Calculated properties

At the r2SCAN level, the (010) surface plane of titanium vanadium nitride (Ti2VN3) in Pnma shows an E_surf of 1.49 J m-2.
At the a Pourbaix diagram (r2SCAN, with tabulated energies of ions and oxides) level, scheelite calcium tungstate (pH: 7) shows a Pourbaix decomposition energy at pH 7 and 1.23 V of 0.03 eV/atom, an atomic fraction lost to dissolution or gas evolution at pH 7 and 1.23 V (excluding O and H) of 100 % and a volume of O-bearing solid corrosion products normalized to the volume of material consumed (pH 7, 1.23 V) of 0.0.
According to r2SCAN, nickel dicyanamide (NiC4N6) in P4_2/mnm has a heat of formation of 0.31 eV/atom.
According to r2SCAN, Ta33Zn7 in P21/m has a net magnetization of 0.00 Bohr magnetons per atom.
According to r2SCAN+U, actinium iron aluminum oxide (Ac3FeAl2O9) in P-3m1 has a site magnetic moment (max.) of 3.99 μB, a saturation magnetization of 0.00 T and a magnetic energy difference ΔE = E_other − EFM (lowest-energy other order) of -9 meV per magnetic atom.
According to r2SCAN, Bi3GaMo2O12 in P-4 has a heat of formation of -1.81 eV/atom.
At the r2SCAN level, K1 Mg3 Sb1 Te2 in P6_3/mmc shows a net magnetization of 0.00 Bohr magnetons per atom.
According to r2SCAN+rVV10, Cd4 Gd1 Hg6 Li1 Se8 Te4 in P1 has a heat of formation of -0.56 eV/atom.
At the r2SCAN level, the (0001) surface plane of C2 Lu2 O4 Zr3 in P-3m1 shows an E_surf of 0.54 J m-2.
At the PBEsol level, niobium thallium telluride (Nb5Tl2Te2) in P4/nmm shows a net magnetization of 0.00 Bohr magnetons per atom.
At the r2SCAN+U, with faces that a learned potential relaxed and DFT didn't level, elpasolite Rb2NaFeF6 shows a formation energy of a 5 nm nanoparticle from MLIP-relaxed slabs (no DFT relaxation) of -2.912 eV/atom.
According to r2SCAN+rVV10, the (20-1) surface plane of Bi3 Sb2 Te2 in C2/m has a work function φ of 3.75 eV.
At the r2SCAN+rVV10 level, the (0001) surface plane of cesium yttrium telluride (CsY2Te3) in P-3m1 shows an E_surf of 0.44 J m-2.
According to r2SCAN, the (0001) surface plane of titanium gallium nitride (Ti3Ga2N2) in P-3m1 has a work function φ of 4.26 eV.
At the PBEsol level, the (110) surface plane of BaCoGa6 intermetallic in P4/mmm (treated as non-magnetic) shows a work function φ of 3.68 eV.
At the r2SCAN level, yttrium indium sulfide (YIn3S6) in P2_1/m shows a heat of formation of -1.14 eV/atom.
According to HSE06, indium titanate (In2TiO5) in Pnma has a heat of formation of -2.21 eV/atom.
According to r2SCAN, the (11-23) surface plane of ordered Hf0.5Ti1.5S3 in R-3 (slab: large) has a r²SCAN adsorption energy of H of 0.13 eV.
At the PBEsol level, the (30-31) surface of LaCo2Al9 in P6/mmm (no spin) shows an E_surf of 1.45 J m-2.
According to PBEsol, rubidium hafnium nitride (RbHf3N4) in P6_3mc has an average volume per atom of 13.4 A^3/atom.
According to G0W0@r2SCAN, B1 H4 In1 in F-43m has a computed fundamental band gap from G₀W₀ of 4.92 eV.
At the GW (G0W0@r2SCAN) level, Si2ON2 in Cmc21 (start: r²SCAN) shows a computed VBM–CBM gap of 7.63 eV.
According to r2SCAN, Y5TaWO12 in P-1 has a crystal density of 6.56 g cm⁻³, an energy relative to competing phases of 37 meV per atom and a cohesive energy of 7.22 eV/atom.
According to r2SCAN, with faces that a learned potential relaxed and DFT didn't, Ba2Nb7O10 in I4/mmm has a formation energy of a 5 nm nanoparticle from MLIP-relaxed slabs (no DFT relaxation) of -2.392 eV/atom.